Computed values

Crystal, Symmetry, Case, observed, Theory, Volume [Å³/atom]
Y2O3 (yttrium oxide), #167, -, Y2O3 (Ia-3): volume 14.91 Å³/atom (diffraction), DFT (r2SCAN), 14.6
PdNiGe, #129, +1.5% equibiaxial strain in (110), -, DFT (PBEsol), 13.5
L10 VPt, -, [001] axis strained uniaxially by -2%, unstrained VPt (P4/mmm): volume 14.08 Å³/atom (diffraction), PBEsol+D3(BJ)-ATM, 13.3
RbBaSrTlI6, #146, -, -, hybrid DFT (HSE06), 52.3
Ge5SiC2, #160, -, -, r2SCAN+rVV10, 16.6
KDyTe2, #166, -, -, DFT (r2SCAN), 35.9
Cd2Zn2SSe3, #156, -, -, r2SCAN+D3(BJ), 24.5
CaYNO, P4/mmm, -, -, TPSS, 14.4